{"formula": "Li3N", "sg": "P6/mmm", "case": "C substituting for N, under +1% of biaxial strain in the (0001) plane, 1 in 8", "xc": "PBE", "lattice parameter along the a axis [Å]": 3.671, "unit-cell parameter c [Å]": 3.906, "avg. dopant–NN distance (8 neighbors) [Å]": 2.130, "relative variation of the volume per atom [%]": 1.178}
{"formula": "GaAlO3", "sg": "Cm, monoclinic", "xc": "PBEsol", "lattice parameter along the a axis [Å]": 12.07, "cell length b [Å]": 2.983, "unit-cell parameter c [Å]": 5.723, "angle β between the conventional lattice vectors a and c [degrees]": 103.8}
{"formula": "marcasite-type RuAs2", "sg": "Pnnm, orthorhombic", "case": "Sn on the As site, 1 in every 16 substituted", "xc": "PBEsol", "lattice parameter along the a axis [Å]": 5.497, "cell length b [Å]": 6.191, "unit-cell parameter c [Å]": 2.975, "avg. dopant–NN distance (4 neighbors) [Å]": 2.610, "relative variation of the volume per atom [%]": 1.831}
{"formula": "HfSSe", "sg": "C2/m, monoclinic", "xc": "PBE+D3(BJ)", "lattice parameter along the a axis [Å]": 13.43, "cell length b [Å]": 3.656, "unit-cell parameter c [Å]": 6.322, "density ρ [g/cm^3]": 6.960, "mean nearest-neighbour distance [Å]": 2.579, "angle β between the conventional lattice vectors a and c [degrees]": 117.1}
{"formula": "rutile-type IrO2", "case": "Bi on the Ir site, 1 in every 8 substituted", "xc": "PBEsol", "lattice parameter along the a axis [Å]": 4.559, "unit-cell parameter c [Å]": 3.211, "avg. dopant–NN distance (6 neighbors) [Å]": 2.158, "relative variation of the volume per atom [%]": 4.825}
{"formula": "Ga4TeSeS2", "sg": "P3m1, trigonal", "case": "Br on the Te site, 1 in every 4 substituted", "xc": "PBE+D3(BJ)", "lattice parameter along the a axis [Å]": 3.769, "unit-cell parameter c [Å]": 15.76, "avg. dopant–NN distance (3 neighbors) [Å]": 2.627, "relative variation of the volume per atom [%]": -0.409}
{"formula": "CuAu-ordered InGaP2", "sg": "P-4m2", "xc": "PBEsol", "lattice parameter along the a axis [Å]": 3.990, "unit-cell parameter c [Å]": 5.689}
{"formula": "AlAs", "case": "slab cut parallel to the (001) plane, approximately 8 Å thick", "xc": "PBEsol", "lattice parameter along the a axis [Å]": 3.716, "mean nearest-neighbour distance [Å]": 2.575, "thickness t measured between outermost atomic centres [Å]": 5.436}
{"formula": "Ga3AlP4", "sg": "Pmm2", "xc": "PBE", "lattice parameter along the a axis [Å]": 3.894, "cell length b [Å]": 7.787, "unit-cell parameter c [Å]": 5.503, "density ρ [g/cm^3]": 3.583, "mean nearest-neighbour distance [Å]": 2.382, "average distance d_avg from Ga to the 4 nearest atoms [Å]": 2.385}
{"formula": "SbP", "sg": "Aem2, orthorhombic", "xc": "PBE+D3(BJ)", "lattice parameter along the a axis [Å]": 4.754, "cell length b [Å]": 3.827, "unit-cell parameter c [Å]": 10.57, "density ρ [g/cm^3]": 5.276, "mean nearest-neighbour distance [Å]": 2.466, "average interlayer spacing [Å]": 5.283}
{"formula": "Y3In2Al3N8", "sg": "Cm, monoclinic", "xc": "PBEsol", "lattice parameter along the a axis [Å]": 21.05, "cell length b [Å]": 3.204, "unit-cell parameter c [Å]": 5.598, "density ρ [g/cm^3]": 6.094, "mean nearest-neighbour distance [Å]": 2.170, "angle β between the conventional lattice vectors a and c [degrees]": 95.81}
{"formula": "B19 MgCd", "case": "Al on the Cd site, 1 in every 16 substituted", "xc": "PBE", "remark": "doubtful: the k-mesh, or the interpolation on it, may be too coarse", "lattice parameter along the a axis [Å]": 5.021, "cell length b [Å]": 3.249, "unit-cell parameter c [Å]": 5.255}
{"formula": "α-AlF3", "experiment": "a = 4.92 Å (hexagonal)", "xc": "PBE", "lattice parameter along the a axis [Å]": 5.053, "unit-cell parameter c [Å]": 12.61}
{"formula": "Co", "sg": "Fm-3m", "case": "Ru substituting for Co, 6.25% Ru", "xc": "PBE", "lattice parameter along the a axis [Å]": 3.550, "avg. dopant–NN distance (12 neighbors) [Å]": 2.547, "relative variation of the volume per atom [%]": 2.521}
{"formula": "AlGaZnO4", "sg": "R3m, rhombohedral", "xc": "PBE", "lattice parameter along the a axis [Å]": 3.156, "unit-cell parameter c [Å]": 26.05}
{"formula": "Hf2CN", "sg": "C2/m, monoclinic", "xc": "PBE", "lattice parameter along the a axis [Å]": 16.62, "cell length b [Å]": 3.203, "unit-cell parameter c [Å]": 5.513}
{"formula": "KLiTe", "sg": "P4/nmm", "case": "Pb substituting for Li, under +1.5% of biaxial strain in the (001) plane, 1 in 8", "xc": "PBEsol", "lattice parameter along the a axis [Å]": 4.849, "unit-cell parameter c [Å]": 7.808, "avg. dopant–NN distance (4 neighbors) [Å]": 3.147, "relative variation of the volume per atom [%]": 3.395}
{"formula": "ThAl2", "sg": "Fd-3m", "case": "Zn substituting for Al, 1 in 16", "xc": "r²SCAN", "lattice parameter along the a axis [Å]": 8.028, "avg. dopant–NN distance (6 neighbors) [Å]": 2.817, "relative variation of the volume per atom [%]": -0.292}
{"formula": "LiBGeO4", "sg": "I-4, tetragonal", "experiment": "a = 4.508 Å (powder XRD)", "xc": "PBE", "lattice parameter along the a axis [Å]": 4.551, "unit-cell parameter c [Å]": 6.989}
{"formula": "hexagonal WO3", "sg": "P6/mmm", "experiment": "a = 7.298, c = 3.899 Å (diffraction); WO3 (P21/c): density 7.16 g/cm³ (crystalline, approximate)", "xc": "r²SCAN", "lattice parameter along the a axis [Å]": 7.381, "unit-cell parameter c [Å]": 3.797, "density ρ [g/cm^3]": 6.446, "mean nearest-neighbour distance [Å]": 1.900, "separation of the closest pair of atoms [Å]": 1.898}
{"formula": "InBi", "case": "slab cut parallel to the (100) plane, approximately 10 Å thick", "xc": "PBE", "lattice parameter along the a axis [Å]": 4.961, "cell length b [Å]": 5.085, "mean nearest-neighbour distance [Å]": 3.176, "thickness t measured between outermost atomic centres [Å]": 7.354}
{"formula": "Li7Ag2N3", "sg": "R-3m, rhombohedral", "xc": "PBE", "lattice parameter along the a axis [Å]": 6.338, "unit-cell parameter c [Å]": 12.22, "density ρ [g/cm^3]": 3.589, "mean nearest-neighbour distance [Å]": 2.057, "average distance d_avg from Ag to the 2 nearest atoms [Å]": 2.094}
{"formula": "Co2NiAl", "sg": "I4/mmm", "xc": "PBE", "lattice parameter along the a axis [Å]": 3.550, "unit-cell parameter c [Å]": 7.237, "density ρ [g/cm^3]": 7.410, "mean nearest-neighbour distance [Å]": 2.511, "separation of the closest pair of atoms [Å]": 2.511}
{"formula": "alpha-cristobalite SiO2", "sg": "P43212", "experiment": "a = 4.973, c = 6.927 Å (low cristobalite, from used silica brick, X-ray diffraction)", "xc": "PBEsol", "lattice parameter along the a axis [Å]": 5.017}